Formula	Space group	Case	Method	Remark	Result	experimental value
orthorhombic CuRb2Br3Cl	#38	-	PBEsol+DMFT	not the ground state	largest paramagnetic-state d-shell local moment at long times 0.065 Bohr magnetons; largest instantaneous d-electron local moment 0.365 Bohr magnetons; quasiparticle mass renormalisation 1.019	-
orthorhombic TiGeO4	#65	-	DFT (r2SCAN)	doubtful: two programs disagree under PBEsol	κl,avg (300 K) 22.69 W/(m K); direction-averaged lattice contribution to the thermal conductivity at 300 K with every element isotopically pure 23.11 W/(m K)	-
Cu2AgB	R3m	-	DFT (PBEsol)	doubtful	⟨vF⟩ 5.616 10⁵ m/s	-
orthorhombic SnTiTe4	#17	-	DFT (PBEsol)	-	volume 29.6 Å³ per atom	-
diyttrium carbide electride	-	-	PET-OMAD-S (machine-learned potential)	-	volume 22.2 Å³ per atom	volume = 22.71 Å³/atom (diffraction)
tetragonal V3Ti	#129	-	HSEsol	-	calculated bandgap energy 0.00 eV	-
orthorhombic BeCd4Se2Te3	#44	-	BEEF-vdW	-	volume 31.5 Å³ per atom	-
trigonal SnAu2STe2	#156	-	DFT (r2SCAN)	-	formation energy from the elements -0.08 eV/atom	-
tetragonal In4Sc3Lu	#139	-	r2SCAN+SOC	-	volume 22.8 Å³ per atom	-
trigonal AlGa3P2Sb2	#156	at the lattice parameters of Ga3AlAs2Sb2	DFT (r2SCAN)	-	lowest Γ-point phonon frequency excluding acoustic modes (imaginary reported as negative) 42.73 cm^-1	-
cubic Fe4VMg	#216	-	SCAN	doubtful: it includes the strain energy of another functional's geometry	formation energy from the elements -0.03 eV/atom	-
tetragonal Cd2MgBeTe4	#111	-	DFT (PBEsol)	-	static dielectric constant κ 10.2	-
hexagonal AlHf4C2Se	#187	-	PET-OMAD-S (machine-learned potential)	-	lowest Γ-point phonon frequency excluding acoustic modes (imaginary reported as negative) 62.76 cm^-1	-
rhombohedral AlGaNAs	#160	-	DFT (PBEsol)	-	DOS within ~0.2 eV of EF 0.161 states/eV per atom; ⟨vF⟩ 5.201 10⁵ m/s; polarization-averaged intraband plasma energy 2.988 eV; ab-plane unscreened plasma frequency 3.190 eV; ωp ∥ c 2.536 eV; ρ0λ averaged over transport directions 32.46 10⁻¹⁶ Ω m²	-
hexagonal TiSc2B6	#191	-	DFT (PBEsol)	-	formation energy from the elements -0.96 eV/atom	-
tetragonal lutetium tantalate (LuTaO4)	#88	-	SevenNet-0+D3(BJ) (machine-learned potential)	-	volume 11.8 Å³ per atom	LuTaO4 (P2/c): volume = 11.92 Å³/atom (diffraction)
rhombohedral Na2B2ZrO6	#166	-	hybrid DFT (HSE06)	-	formation energy from the elements -2.71 eV/atom	-
orthorhombic AuZnKSe2	#67	-	r2SCAN+D3(BJ)	-	effective mass of electrons 0.37 m₀	-
tetragonal Ga4NP2Sb	#115	-	TM	-	formation energy from the elements -0.12 eV/atom	-
tetragonal Al2Ni3Ta	#123	-	DFT (PBEsol)	-	intrinsic resistivity at 300 K 12.9 μΩ·cm	-
cubic PtTi3	#223	-	SCAN+rVV10	-	calculated bandgap energy 0.00 eV	band gap = 0 eV (A15, a metal, no gap)
rhombohedral ZnCs4Sb2	#166	-	DFT (PBEsol)	-	harmonic mean of the directional hole effective masses 1.095 m₀; isotropic shear modulus μ (Hill approximation) 4.64 GPa; aggregate Young's modulus Y (VRH) 12.22 GPa; elastic stiffness c11 18.25 GPa; elastic stiffness c12 7.65 GPa	-
tungsten (W)	-	-	TM	-	volume 15.9 Å³ per atom	volume = 15.85 Å³/atom (298 K, diffraction)
SnSi4Ge3C2	Imm2	-	PET-MAD-S 1.6 (machine-learned potential)	-	volume 17.3 Å³ per atom	-
tetragonal Al2GaPAs2	#119	+2.4% (001) biaxial strain	DFT (r2SCAN)	-	calculated direct gap Eg,dir 1.531 eV	-
tetragonal ScHg2CuSe4	#82	-	ωB97X	-	calculated bandgap energy 5.79 eV	-
hexagonal LuNaO2	#194	-	rev-vdW-DF2	-	calculated bandgap energy 3.39 eV	-
AgAlSe2	P42/m	-	DFT (r2SCAN)	-	elastic stiffness c33 48.19 GPa; elastic stiffness c44 2.57 GPa; νH 0.282; longitudinal wave speed cL in a polycrystal 2.099 km/s; polycrystalline shear wave velocity 1.156 km/s; elastic Debye temperature θD 123.5 K	-
rhombohedral AgNi2Ru	#166	at the lattice parameters of CoNi2Ag	PET-OMat-S (machine-learned potential)	-	lowest Γ-point phonon frequency excluding acoustic modes (imaginary reported as negative) 74.76 cm^-1	-
rhombohedral tellurium trioxide (TeO3)	#167	-4.5% biaxial (11-20) strain at constant perpendicular cell length	hybrid DFT (HSE06)	-	calculated bandgap energy 3.57 eV	unstrained TeO3 (R-3c): optical gap = 3.1 eV (at an unstated temperature, by diffuse reflectance)
hexagonal TiBaAs2	#194	+3.6% (0001) biaxial strain	vdW-DF3-opt2	doubtful	DOS within ~0.2 eV of EF 0.346 states/eV per atom	-
CaIrSn	P4/nmm	+3% biaxial strain in the (001) plane, other dimensions held	hybrid DFT (HSE06)	without LO-TO splitting	ω_max(Γ) 199 cm^-1	-